{"compound": "NiAs-type FeSb", "space_group": "P63/mmc", "method": "DFT (r2SCAN)", "maximum on-site magnetic moment [μ_B]": 2.51, "Js [T]": 0.00, "Fermi-level spin polarization magnitude [%]": 0.00, "ferromagnetic stabilization energy relative to the lowest competing magnetic order [meV per magnetic atom]": -65}
{"compound": "YAgTe2", "space_group": "P-42_1m, No. 113", "method": "DFT (r2SCAN)", "density [g cm⁻³]": 6.27, "E_hull (compound itself excluded from the hull) [meV per atom]": 5, "cohesive energy [eV atom⁻¹]": 3.98, "measured": "density 6.45 g/cm³ (tetragonal, AgGdTe2 type, X-ray)"}
{"compound": "mullite-type Bi2Ga4O9", "method": "hybrid DFT (HSE06)", "theoretical energy band gap [eV]": 4.32, "measured": "band gap 2.75 eV (powder)"}
{"compound": "V3Mn3Si2", "space_group": "R3m", "method": "DFT (r2SCAN)", "maximum on-site magnetic moment [μ_B]": 1.57, "Js [T]": 0.49, "Fermi-level spin polarization magnitude [%]": 100}
{"compound": "NaPt2Zn4", "space_group": "P4_2/mnm, No. 136", "method": "DFT (r2SCAN)", "density [g cm⁻³]": 9.59, "E_hull (compound itself excluded from the hull) [meV per atom]": 58, "cohesive energy [eV atom⁻¹]": 3.02, "density of states at the Fermi level [per eV per atom]": 0.31}
{"compound": "Mg2Cd2Te3Se", "space_group": "P-4m2, No. 115", "method": "DFT (r2SCAN)", "cell volume per atom [Å3/atom]": 32.5}
{"compound": "Zr4NbN4", "space_group": "I4/m, No. 87", "method": "DFT (r2SCAN)", "shear modulus μ [GPa]": 139, "tensile modulus [GPa]": 349}
{"compound": "Ga4Bi3As", "space_group": "I-42m, No. 121", "method": "r2SCAN+rVV10", "density [g cm⁻³]": 7.02, "cohesive energy [eV atom⁻¹]": 2.93, "density of states at the Fermi level [per eV per atom]": 0.01}